According to PET-MAD-S 1.6 (machine-learned potential), Y$_2$ScIn$_3$Al$_2$N$_8$ [Pm] has a VRH shear modulus G of 99.69 GPa, an E$_{VRH}$ of 254.8 GPa, an ω$_{max}$(Γ) of the simulation cell of 668.2 cm^-1, a mixing enthalpy with respect to R3m YSc$_2$AlN$_4$ and R3m YIn$_2$AlN$_4$ of 11.13 meV/atom, a Hill-averaged Poisson ratio of 0.278 and a longitudinal sound velocity v$_l$ (polycrystalline) of 7.094 km/s.
According to DFT-PBE, SrCaSn$_2$O$_6$ [Fm$\bar{3}$m] has a VRH shear modulus G of 85.48 GPa, an E$_{VRH}$ of 214.2 GPa, an ω$_{max}$(Γ) of the simulation cell of 798.0 cm^-1, a Hill-averaged Poisson ratio of 0.253, a longitudinal sound velocity v$_l$ (polycrystalline) of 6.798 km/s and a transverse acoustic velocity v$_T$ in polycrystalline form of 3.908 km/s.
At the DFT-r2SCAN level, Si shows a VRH shear modulus G of 68.53 GPa, an E$_{VRH}$ of 166.4 GPa, a stiffness matrix element C11 of 167.7 GPa, a stiffness matrix element C12 of 61.55 GPa, a stiffness matrix element C44 of 81.32 GPa and a Hill-averaged Poisson ratio of 0.214. In the lab, it shows a shear modulus of 65.97 GPa (298 K, quasi-isotropic), a Young's modulus of 179 GPa (diamond cubic, 298 K), a C11 of 165.64 GPa (diamond, single crystal), a C12 of 63.9 GPa (diamond cubic, single crystal, 300 K, picosecond acoustics phonon imaging), a C44 of 79.62 GPa (diamond, 298 K, p-type, 410 ohm cm, ultrasound) and a Poisson's ratio of 0.279.
According to DFT-PBEsol, Cs2LiGaH4F2 [C2/m] has a VRH shear modulus G of 13.05 GPa, an E$_{VRH}$ of 32.82 GPa, an ω$_{max}$(Γ) of the simulation cell of 1492 cm^-1, a mixing enthalpy with respect to P$\bar{3}$m1 Cs$_2$LiGaF$_6$ and P$\bar{3}$m1 Cs$_2$LiGaH$_6$ of -7.442 meV/atom, a Hill-averaged Poisson ratio of 0.258 and a longitudinal sound velocity v$_l$ (polycrystalline) of 3.149 km/s.
At the DFT-PBEsol level, AlIn$_3$AsSb$_3$ [Amm2] (remark: doubtful) shows a VRH shear modulus G of 22.63 GPa, an E$_{VRH}$ of 58.55 GPa, a Hill-averaged Poisson ratio of 0.293, an estimated Vickers hardness (empirical correlation) of 3.418 GPa, a longitudinal sound velocity v$_l$ (polycrystalline) of 3.803 km/s and a transverse acoustic velocity v$_T$ in polycrystalline form of 2.057 km/s.
According to PET-OMat-S (machine-learned potential), Si5C3Ge2 [I-4m2] has a VRH shear modulus G of 64.14 GPa, an E$_{VRH}$ of 165.4 GPa, a stiffness matrix element C11 of 178.8 GPa, a stiffness matrix element C12 of 103.1 GPa, a stiffness matrix element C13 of 100.5 GPa and a stiffness matrix element C33 of 216.8 GPa.
According to PET-OMAD-S (machine-learned potential), Hf$_3$TiSi$_2$C$_6$ [P31m] has a VRH shear modulus G of 56.74 GPa, an E$_{VRH}$ of 152.8 GPa, an ω$_{max}$(Γ) of the simulation cell of 783.8 cm^-1, a Hill-averaged Poisson ratio of 0.346, a longitudinal sound velocity v$_l$ (polycrystalline) of 5.643 km/s and a transverse acoustic velocity v$_T$ in polycrystalline form of 2.738 km/s.
According to rigid-ion Morse (force field), Sr$_3$CaAl$_6$O$_{13}$ [R3m] has a VRH shear modulus G of 22.42 GPa, an E$_{VRH}$ of 61.48 GPa, an ω$_{max}$(Γ) of the simulation cell of 853.5 cm^-1 and a mixing enthalpy with respect to I$\bar{4}$3m Ca$_4$Al$_6$O$_{13}$ and I$\bar{4}$3m Sr$_4$Al$_6$O$_{13}$ of 2.227 meV/atom.
At the DFT-PBEsol level, MnCoF4 [Cmmm] (remark: not the ground state) shows a VRH shear modulus G of 29.79 GPa, an E$_{VRH}$ of 81.43 GPa and a maximum local spin moment of 4.161 Bohr magnetons.
According to DFT-PBEsol, InGaN$_2$ [P3m1] has a VRH shear modulus G of 71.23 GPa, an E$_{VRH}$ of 185.2 GPa, a stiffness matrix element C11 of 249.5 GPa, a stiffness matrix element C12 of 106.7 GPa, a stiffness matrix element C13 of 93.30 GPa and a stiffness matrix element C33 of 308.8 GPa.
According to PET-MAD-S 1.6 (machine-learned potential), In$_4$ScAlAs$_6$ [P3m1] has a VRH shear modulus G of 19.29 GPa, an E$_{VRH}$ of 52.19 GPa, a stiffness matrix element C11 of 91.49 GPa, a stiffness matrix element C12 of 43.94 GPa, a stiffness matrix element C13 of 38.13 GPa and a stiffness matrix element C33 of 108.1 GPa.
At the SevenNet-l3i5 (machine-learned potential) level, Ti$_4$Ni$_4$Si$_3$Ge [Pm] shows a VRH shear modulus G of 64.12 GPa, an E$_{VRH}$ of 170.3 GPa, an ω$_{max}$(Γ) of the simulation cell of 369.9 cm^-1, a mixing enthalpy with respect to Pnma TiNiGe and Pnma TiNiSi of 2.595 meV/atom, a Hill-averaged Poisson ratio of 0.328 and a longitudinal sound velocity v$_l$ (polycrystalline) of 6.455 km/s.
At the PET-OMAD-S (machine-learned potential) level, AlGa$_3$PSb$_3$ [Pm] shows a VRH shear modulus G of 28.47 GPa, an E$_{VRH}$ of 72.75 GPa, an ω$_{max}$(Γ) of the simulation cell of 375.2 cm^-1, a mixing enthalpy with respect to Amm2 Ga$_4$PSb$_3$ and Amm2 Al$_4$PSb$_3$ of 1.544 meV/atom, a Hill-averaged Poisson ratio of 0.278 and an estimated Vickers hardness (empirical correlation) of 4.300 GPa.
According to MACE-MPA-0 (machine-learned potential), HfNb$_5$N$_6$ [P$\bar{6}$m2] has a VRH shear modulus G of 180.8 GPa, an E$_{VRH}$ of 461.4 GPa, a stiffness matrix element C11 of 581.8 GPa, a stiffness matrix element C12 of 192.0 GPa, a stiffness matrix element C13 of 244.0 GPa and a stiffness matrix element C33 of 565.3 GPa.
According to PET-OMAD-S (machine-learned potential), Pt$_2$CuAl$_6$ [P$\bar{3}$m1] has a VRH shear modulus G of 42.23 GPa, an E$_{VRH}$ of 112.3 GPa, a stiffness matrix element C11 of 167.0 GPa, a stiffness matrix element C12 of 80.39 GPa, a stiffness matrix element C13 of 77.13 GPa and a stiffness matrix element C33 of 186.5 GPa.
At the PET-OMat-S (machine-learned potential) level, ScNbCo$_2$Sb$_2$ [R3m] shows a VRH shear modulus G of 76.22 GPa, an E$_{VRH}$ of 192.6 GPa, a stiffness matrix element C11 of 235.4 GPa, a stiffness matrix element C12 of 83.66 GPa, a stiffness matrix element C13 of 90.36 GPa and a stiffness matrix element C33 of 221.7 GPa.
At the SevenNet-l3i5 (machine-learned potential) level, CdMnS2 [Pmn21] shows a VRH shear modulus G of 12.41 GPa and an E$_{VRH}$ of 34.75 GPa.
According to MACE-MPA-0 (machine-learned potential), Y$_3$FeCu [P6$_3$/m] has a VRH shear modulus G of 18.39 GPa, an E$_{VRH}$ of 49.07 GPa, a stiffness matrix element C11 of 66.36 GPa, a stiffness matrix element C12 of 32.75 GPa, a stiffness matrix element C13 of 42.02 GPa and a stiffness matrix element C33 of 86.93 GPa.
According to SevenNet-0+D3(BJ) (machine-learned potential), Na$_2$CeYSe$_4$ [C2/m] has a VRH shear modulus G of 21.94 GPa and an E$_{VRH}$ of 55.80 GPa.
At the DFT-r2SCAN level, InGaSbP [R3m] shows a VRH shear modulus G of 34.35 GPa, an E$_{VRH}$ of 86.58 GPa, a stiffness matrix element C11 of 113.2 GPa, a stiffness matrix element C12 of 37.46 GPa, a stiffness matrix element C13 of 29.50 GPa and a stiffness matrix element C33 of 122.5 GPa.
At the SevenNet-0 (machine-learned potential) level, Ba$_2$CaPbNb$_4$O$_{12}$ [I4/mmm] shows a VRH shear modulus G of 59.32 GPa, an E$_{VRH}$ of 159.3 GPa, an ω$_{max}$(Γ) of the simulation cell of 693.0 cm^-1, a Hill-averaged Poisson ratio of 0.343, a longitudinal sound velocity v$_l$ (polycrystalline) of 6.194 km/s and a transverse acoustic velocity v$_T$ in polycrystalline form of 3.029 km/s.
According to PET-OMat-S+D3(BJ) (machine-learned potential), CsSrI$_2$Cl [Pm] has a VRH shear modulus G of 5.57 GPa, an E$_{VRH}$ of 14.92 GPa, an ω$_{max}$(Γ) of the simulation cell of 243.7 cm^-1, a Hill-averaged Poisson ratio of 0.339, a longitudinal sound velocity v$_l$ (polycrystalline) of 2.492 km/s and a transverse acoustic velocity v$_T$ in polycrystalline form of 1.230 km/s.
According to PET-MAD-S 1.6 (machine-learned potential), SnGe2Si5C4 [Pm] has a VRH shear modulus G of 68.41 GPa, an E$_{VRH}$ of 172.5 GPa, an ω$_{max}$(Γ) of the simulation cell of 928.5 cm^-1, a Hill-averaged Poisson ratio of 0.261, a longitudinal sound velocity v$_l$ (polycrystalline) of 6.896 km/s and a transverse acoustic velocity v$_T$ in polycrystalline form of 3.925 km/s.
At the PET-MAD-S 1.6 (machine-learned potential) level, Al$_4$PBi$_2$Sb [I$\bar{4}$2m] shows a VRH shear modulus G of 30.30 GPa, an E$_{VRH}$ of 76.46 GPa, a stiffness matrix element C11 of 80.09 GPa, a stiffness matrix element C12 of 39.49 GPa, a stiffness matrix element C13 of 40.07 GPa and a stiffness matrix element C33 of 82.04 GPa.
According to MACE-MPA-0 (machine-learned potential), CdZnO$_2$ [Cmmm] has a VRH shear modulus G of 23.65 GPa and an E$_{VRH}$ of 65.82 GPa.
At the PET-OMat-S (machine-learned potential) level, K2Sn2CTe [P3m1] shows a VRH shear modulus G of 14.66 GPa, an E$_{VRH}$ of 35.96 GPa, a stiffness matrix element C11 of 51.17 GPa, a stiffness matrix element C12 of 8.68 GPa, a stiffness matrix element C13 of 8.39 GPa and a stiffness matrix element C33 of 44.03 GPa.
According to MACE-MPA-0 (machine-learned potential), In6C3TeS2 [Cm] has a VRH shear modulus G of 16.59 GPa, an E$_{VRH}$ of 41.54 GPa, an ω$_{max}$(Γ) of the simulation cell of 444.4 cm^-1 and a mixing enthalpy with respect to R3m In$_2$CTe and R3m In$_2$CS of 3.579 meV/atom.
According to rigid-ion Morse (force field), SnGeSi$_4$O$_{12}$ [C2] has a VRH shear modulus G of 22.03 GPa, an E$_{VRH}$ of 51.75 GPa, an ω$_{max}$(Γ) of the simulation cell of 1063 cm^-1, a Hill-averaged Poisson ratio of 0.174, a longitudinal sound velocity v$_l$ (polycrystalline) of 4.157 km/s and a transverse acoustic velocity v$_T$ in polycrystalline form of 2.611 km/s.
According to SevenNet-0 (machine-learned potential), In$_2$GaPAs$_2$ [P3m1] has a VRH shear modulus G of 21.55 GPa, an E$_{VRH}$ of 56.51 GPa, a stiffness matrix element C11 of 81.85 GPa, a stiffness matrix element C12 of 35.28 GPa, a stiffness matrix element C13 of 32.15 GPa and a stiffness matrix element C33 of 86.01 GPa.
According to DFT-PBE, Ba$_2$NaAgCu$_2$O$_4$ [P$\bar{1}$] has a VRH shear modulus G of 14.69 GPa, an E$_{VRH}$ of 39.46 GPa, an ω$_{max}$(Γ) of the simulation cell of 581.0 cm^-1, a Hill-averaged Poisson ratio of 0.343, a longitudinal sound velocity v$_l$ (polycrystalline) of 3.424 km/s and a transverse acoustic velocity v$_T$ in polycrystalline form of 1.674 km/s.
At the MACE-MPA-0 (machine-learned potential) level, Al$_3$InSb$_3$As [R3m] shows a VRH shear modulus G of 23.71 GPa, an E$_{VRH}$ of 61.62 GPa, an ω$_{max}$(Γ) of the simulation cell of 295.1 cm^-1, a mixing enthalpy with respect to P$\bar{4}$3m In$_4$Sb$_3$As and P$\bar{4}$3m Al$_4$Sb$_3$As of 8.629 meV/atom, a Hill-averaged Poisson ratio of 0.299 and an estimated Vickers hardness (empirical correlation) of 3.580 GPa.
At the PET-MAD-S 1.6+D3(BJ) (machine-learned potential) level, WMoSe$_2$Te$_2$ [Imm2] shows a VRH shear modulus G of 25.88 GPa, an E$_{VRH}$ of 63.33 GPa and a Hill-averaged Poisson ratio of 0.224.